PBEsol predicts that BeCd5Te6 (R3) has a volume per atom of 31.7 Å³ per atom.
TPSS gives HfTiAg2 (P4mm) a calculated band gap Eg of 0.00 eV.
r²SCAN gives Ba2InPO6 (Fm-3m) (+2.25% biaxial strain in the (001) plane, other dimensions held) a softest optical mode frequency at q = 0 (negative if unstable) of 131.2 cm⁻¹.
PBEsol+DMFT gives Hf₂CrN₃ (Immm) a maximum PM-phase persistent d-shell moment of 2.381 μ_B and a largest instantaneous d-electron local moment of 2.802 μ_B.
PBEsol gives Sr₄TeSe₃ (R-3m) a conduction-band effective mass of 0.36 m_0.
PBEsol gives KBiF₄ (P4/mmm) a volume per atom of 16.3 Å³ per atom.
PBEsol gives Ba₂Sn₃O₈ (C2/m) (remark: without LO-TO splitting) a top zone-centre optical mode of 594 cm⁻¹.
PBEsol predicts that BaMoO₄ (P2₁/m) has a static dielectric constant κ of 10.5. Experimentally, BaMoO4 (I41/a) has a static permittivity of 9.84 (microwave dielectric measurement).
PET-OMAD-S+D3(BJ) (machine-learned potential) predicts that GaBrI₂ (C2/m) has a volume per atom of 35.5 Å³ per atom.
r²SCAN gives Hf₄SiC₂S (P-6m2) a ρ_calc of 10.91 g/cc, a mean nearest-neighbor separation of 2.392 Å, a lattice constant a of 3.326 Å, a lattice constant c of 12.68 Å and a ⟨dNN⟩ (Hf site, 3-fold coordination) of 2.283 Å.
HSE06 gives Sc₃AlN₄ (I4/mmm) a calculated band gap Eg of 1.40 eV.
PBEsol predicts that In5N3As2 (C2) has an incompressibility of 92 GPa.
HSE06 gives AgAl3As2Se2 (P-4m2) a calculated direct band gap of 2.059 eV and a harmonic mean of the directional hole effective masses of 0.389 m_0.
PBEsol predicts that Zn₄SSeTe₂ (R3m) has a softest optical mode frequency at q = 0 (negative if unstable) of 35.35 cm⁻¹.
optB86b-vdW predicts that Tl₄Bi (P-3m1) has a DOS within ~0.2 eV of EF of 0.490 states/eV per atom.
MACE-MPA-0 (machine-learned potential) gives Ru₂Ni (P-62m) a softest optical mode frequency at q = 0 (negative if unstable) of 125.9 cm⁻¹.
PBEsol gives Cs₂ThAu₂Te₄ (C2/m) (remark: doubtful) a calculated band gap Eg of 0.84 eV.
PET-OMat-S (machine-learned potential) gives Y₂Cu₂Sn (Cmmm) a polycrystalline shear modulus in the Voigt-Reuss-Hill approximation of 33.55 GPa, a Young's modulus E in the Hill approximation of 87.49 GPa, a polycrystalline Poisson's ratio ν (Hill average) of 0.304, a speed of sound (longitudinal, polycrystalline) of 4.237 km/s, an isotropic aggregate VS of 2.248 km/s and a Debye temperature from elastic constants of 270.3 K.
r²SCAN gives In₃BN₃P (P3m1) (biaxial ε∥ = -1%, (11-20) plane) a volume per atom of 14.6 Å³ per atom.
HSE06 gives CuTlTe2 (I-42d) (-0.5% biaxial strain in the (001) plane) a ΔE vs. the undeformed cell of 0.265 meV atom⁻¹ and a mean in-plane stress (negative in compression) of -0.270 GPa.
PET-OMAD-S (machine-learned potential) gives Cs₂Li₂MgZnS₄ (C222) a volume per atom of 23.1 Å³ per atom.
r²SCAN gives HfZrTa₂V₄Ge₄ (I4mm) (remark: without LO-TO splitting) a top zone-centre optical mode of 329 cm⁻¹.
HSE06 predicts that Pb2Cd3S3Te2 (R3m) has a calculated direct band gap of 0.653 eV and a harmonic mean of the directional hole effective masses of 0.342 m_0.
PBEsol+DMFT predicts that Ni2Au (I4/mmm) has a maximum PM-phase persistent d-shell moment of 0.405 μ_B, a largest instantaneous d-electron local moment of 1.029 μ_B and an effective mass enhancement of 2.732.